Calculated properties

compound; symmetry; system; theory; remark; result; experiment
HgZn2Be3Te6; Pmc21; interstitial H; the study of a defect (r²SCAN, against HSE06's band edges); -; mid-gap defect formation energy in the most favourable chemical-potential limit 1.37 eV; -
cubic ThPtSn; No. 216; neutral vacancy on the platinum sublattice, Pt-rich conditions; r²SCAN; -; formation energy 2.58 eV; -
Na2Th8(CN2)5N8; R-3m; -; r²SCAN; -; atomic volume 16.2 Å³/atom; -
hexagonal ZrMoN2; No. 194; -; r²SCAN; -; bulk modulus 289 GPa; -
MgZr7Al6; P-6m2; -; r²SCAN; -; bulk modulus 106 GPa; -
tetragonal Y2TeO6; No. 136; -; r²SCAN; -; atomic volume 13.6 Å³/atom; Y2TeO6 (P212121): volume = 13.08 Å³/atom (293 K, diffraction)
FeB-type YPt(101) slab; -; -; PBEsol; -; E_surf 1.35 J/m2; -
monoclinic Rb3Li2SiAs3(001) slab; No. 12; -; HSE06, as a correction to r²SCAN+rVV10; -; "HSE06 depth of the valence band maximum below the vacuum level 1.74 eV; E_vac − E_CBM (HSE06, most stable face) -0.25 eV"; -
Cs4In3AlSi2P8; P222; -; r²SCAN+rVV10; -; "elongation of the equilibrium crystal shape 1.11; equilibrium morphology flatness 1.52; fractional area of the dominant set of symmetry-equivalent faces on the Wulff polyhedron 47 %; weighted surface energy γ̄ (Wulff shape) 0.46 J/m2; formation energy E_f of 5 nm NPs -0.400 eV atom⁻¹; degree of sphericity of the equilibrium crystal habit 0.90"; -
hexagonal PdReN2; No. 194; rich: N; r²SCAN; -; surface energy γ of the lowest-energy face in its most stable termination at the nitrogen-rich limit 2.33 J/m2; -
Cd3GaS4Cl; I-4; (001) surface; r²SCAN+rVV10; -; "ionization energy (IE) calculated with a semilocal XC functional 8.20 eV; semi-local DFT electron affinity (EA) 6.55 eV"; -
monoclinic Ca3Y2GeS4; No. 12; -; r²SCAN; -; magnetic moment per atom 0.00 μ_B/atom; -
trigonal CsPa3O2N4; No. 164; -; r²SCAN+rVV10; -; formation enthalpy -2.37 eV atom⁻¹; -
CuSi2N3; Cmc21; -; r²SCAN; -; bulk modulus 140 GPa; -
Zr6Ni7Sn6; P3m1; -; r²SCAN; -; "rigidity modulus 71 GPa; Young's modulus of elasticity 180 GPa"; -
triclinic Na2Sr4(O2)5; No. 2; -; r²SCAN; -; theoretical band gap 3.25 eV; -
tetragonal CuCdGaS3; No. 122; -; r²SCAN; -; bulk modulus 75 GPa; -
Bi2(CO3)3; R-3c; -; HSE06; -; atomic volume 13.9 Å³/atom; -
triclinic Ba7NiIr8F48; No. 1; -; r²SCAN; the magnetic order is undecided; magnetic moment per atom 0.16 μ_B/atom; -
trigonal LiCuAl2O4(01-11) slab; No. 164; -; r²SCAN; -; E_surf 1.35 J/m2; -
monoclinic La8Bi7O28(AsO4); No. 3; -; HSE06; -; theoretical band gap 2.59 eV; -
rhombohedral Sr4IrO6; No. 167; -; r²SCAN+rVV10; -; atomic volume 14.6 Å³/atom; volume = 14.79 Å³/atom (diffraction)
orthorhombic TaPd2Cu; No. 59; -; r²SCAN; -; atomic volume 14.6 Å³/atom; -
orthorhombic AgMg2GaSe4; No. 31; -; r²SCAN; -; formation enthalpy -1.00 eV atom⁻¹; -
monoclinic Ca2HgGa; No. 11; -; r²SCAN; -; formation enthalpy -0.53 eV atom⁻¹; -
tetragonal CsSc6Ir5PtAl2Te2; No. 115; -; r²SCAN; -; magnetic moment per atom 0.00 μ_B/atom; -
hexagonal ordered Ge0.2Si0.8C; No. 186; -; r²SCAN+rVV10; -; atomic volume 10.6 Å³/atom; -
rhombohedral Sc3N2H3; No. 166; -; r²SCAN; -; "rigidity modulus 131 GPa; Young's modulus of elasticity 314 GPa"; -
Li4CdIn4Se5S4; P-1; -; r²SCAN+rVV10; -; magnetic moment per atom 0.00 μ_B/atom; -
rhombohedral Mn13V2O30; No. 148; scheme: MBD-FI, parts: layers; HSE06 without dispersion (on r²SCAN+U+rVV10's structures); -; HSE06 exfoliation energy without dispersion correction -2.3 meV Å⁻²; -
tetragonal Sr12Ga8Al6O32Te(100) slab; No. 82; -; r²SCAN; perhaps lowered by a distortion; E_surf 1.51 J/m2; -
orthorhombic Ti32Ga4Ge8As4O; No. 38; NSP calculation; r²SCAN; -; theoretical band gap 0.00 eV; -